Within DFT (PBE), Ti3N2O3 (Cmc21) (+1.6% biaxial strain in the (001) plane) is found to have a strain energy Es of 6.681 meV/atom and a mean in-plane stress σ∥ (positive = tensile) of 5.723 GPa.

ZnCdS₂ (P4̄m2) was studied in DFT (PBEsol) (remark: without LO-TO splitting), where its ω_max(Γ) equals 307 cm-1.

Within DFT (PBEsol), MoZrN₂ (P3̄m1) (remark: doubtful) is found to have a N(E) within ~0.2 eV of EF of 0.322 states/eV per atom.

MoWN (I4̄m2) was studied in DFT (r2SCAN), where its lattice parameter along the a axis equals 4.278 angstrom, its cell length c equals 7.904 angstrom, its density ρ equals 13.49 g/cm³ and its mean nearest-neighbour distance equals 2.104 angstrom.

Within GFN1-xTB (tight binding), rock-salt TiN (+2% strain along [001], no Poisson relaxation) is found to have a lowest Γ-point phonon frequency excluding acoustic modes (imaginary reported as negative) of 241.1 cm-1.

ScGe₂NbO₆ (Amm2) ((001)-plane biaxial strain: -3%, cell clamped out of plane) was studied in DFT (PBEsol), where its calculated band gap equals 2.78 eV.

ilmenite-type TiZnO₃ ((112̄0) plane strained biaxially by +1.2%) was studied in DFT (PBEsol), where its calculated band gap equals 3.03 eV. Measurements on unstrained TiZnO3 (R-3) find a band gap of 3.1 eV.

Within PET-OMAD-S (machine-learned potential), Ti₂CaSrO₆ (P4/mmm) is found to have a volume per atom of 11.5 Å3/atom.

In₂Na₂GeS₆ (Cc) (+0.75% [100] uniaxial strain) was studied in DFT (LDA), where its me* equals 0.27 mₑ.

CsCl-type CsI (Pm-3m) was studied in HSE06@PBE, where its calculated Eg (direct) equals 4.667 eV. Experiment gives it a band gap of 6.1 eV (CsCl type, mostly low-temperature values).

Within DFT (r2SCAN), GaCa₂SbO₆ (P4/mmm) (remark: doubtful: the cell is unstable against strain in DFT) is found to have a C44 of 54.34 GPa, a Poisson's ratio νH in the Hill approximation of 0.292, a longitudinal acoustic velocity (polycrystalline average) of 7.458 km/s, a transverse acoustic velocity vT in polycrystalline form of 4.045 km/s and a Debye temperature (elastic) of 589.9 K.

Ga₃AlIn₄N₇Sb (Pm) was studied in DFT (PBE), where its average nearest-neighbor distance at the 4-coordinate Sb site equals 2.603 angstrom.

Within HSEsol, LuScSi2O7 (C2) is found to have a calculated Eg (direct) of 6.627 eV.

Within DFT (PBEsol), PNbSe4 (Cmmm) is found to have a formation energy from the elements of -0.18 eV atom⁻¹.

Within PET-MAD-S 1.6 (machine-learned potential), PbTlMg₁₀ (C2) is found to have a volume per atom of 23.2 Å3/atom.

Within MACE-MPA-0 (machine-learned potential), ReSc₂O₅ (P4/n) is found to have a volume per atom of 11.5 Å3/atom.

A two-dimensional (2D) nanosheet of TaHfSe₂Te₂ (uniaxial strain of +1% parallel to the shortest primitive vector) was studied in DFT (PBEsol), where its calculated band gap equals 0.00 eV.

Within MACE-MPA-0 (machine-learned potential), Al₂Zr₄CO (P312) is found to have a formation energy from the elements of -1.06 eV atom⁻¹.

rock-salt GaP was studied in GFN1-xTB (tight binding), where its volume per atom equals 18.6 Å3/atom. Measurements on GaP (F-43m) find a volume of 20.24 Å³/atom (diffraction).

Within DFT (r2SCAN), Cu15Al4 (P4/mmm) (+4.5% biaxial strain in the (001) plane, other dimensions held) is found to have a mean nearest-neighbour distance of 2.593 angstrom, a minimum first-shell distance around Cu of 2.500 angstrom and a maximum distance from Cu to its first-shell neighbors of 2.669 angstrom.

Fe (Fm3̄m) was studied in SCAN, where its volume per atom equals 9.8 Å3/atom. Measurements on Fe (Im-3m) find a volume of 11.70 Å³/atom (8 K, diffraction).

Within PBE+D3(BJ), ReSSe (R3m) is found to have a N(E) within ~0.2 eV of EF of 0.704 states/eV per atom and an average band velocity magnitude at EF of 3.461 10⁵ m/s.

Mo₂WS₆ (Cm) ((001) plane strained biaxially by -1.5%) was studied in GFN1-xTB (tight binding), where its reciprocal of the direction-averaged inverse hole effective mass equals 0.901 mₑ, its strain energy Es equals 5.103 meV/atom and its mean in-plane stress σ∥ (positive = tensile) equals -3.242 GPa.

ErLiSe₂ (R3̄m) was studied in DFT (PBE), where its volume per atom equals 23.1 Å3/atom.

RuZrSr₃O₇ (I4mm) (at 4 GPa) was studied in DFT (r2SCAN), where its lattice parameter along the a axis equals 4.001 angstrom, its cell length c equals 20.53 angstrom, its density ρ equals 5.731 g/cm³, its mean nearest-neighbour distance equals 2.130 angstrom, its minimum first-shell distance around Sr equals 2.366 angstrom and its maximum distance from Sr to its first-shell neighbors equals 2.888 angstrom.

Within DFT (PBE), Ir₄Ta₂TiZrSi₄ (Pm) is found to have a volume per atom of 15.2 Å3/atom.

Within DFT (PBEsol), AlGaO₃ (Cm) ((001)-plane biaxial strain: +2.25%, cell clamped out of plane) (remark: doubtful) is found to have a reciprocal of the direction-averaged inverse hole effective mass of 5.327 mₑ.

VWS₃Se (P3m1) was studied in vdW-DF-cx, where its N(E) within ~0.2 eV of EF equals 0.323 states/eV per atom, its spin polarisation of the electronic states near the Fermi level equals -23.52 % and its largest on-site spin moment equals 0.681 Bohr magnetons.

GaCuS₂ (P4/mmm) was studied in PBE+D3(BJ), where its C13 equals 70.52 GPa, its C33 equals 184.1 GPa, its C44 equals 49.52 GPa, its Poisson's ratio νH in the Hill approximation equals 0.290, its longitudinal acoustic velocity (polycrystalline average) equals 5.684 km/s and its transverse acoustic velocity vT in polycrystalline form equals 3.091 km/s.

PbZnSnS4 (R3m) was studied in DFT (LDA), where its volume per atom equals 24.0 Å3/atom.

AgTiGe (I4/mmm) was studied in PET-OMat-S (machine-learned potential), where its volume per atom equals 17.1 Å3/atom.

GePbCSn (P3m1) was studied in PET-OMat-S (machine-learned potential), where its volume per atom equals 23.3 Å3/atom.